Benchmark for C18H10Br2N2O4 (P21/c)

Volume: calculated: PET-MAD-S 1.6+D3(BJ) (machine-learned potential) 11.13 Å³/atom; r²SCAN+D3(BJ) 10.3 Å³/atom; PET-OMat-S+D3(BJ) (machine-learned potential) 10.51 Å³/atom; vdW-DF-cx 11.1 Å³/atom; DFT-LDA 10.45 Å³/atom; HSE06+D3(BJ) 11.57 Å³/atom; r²SCAN+rVV10 10.86 Å³/atom; rVV10 10.55 Å³/atom | experiment: 11.87 Å³/atom (293 K, diffraction)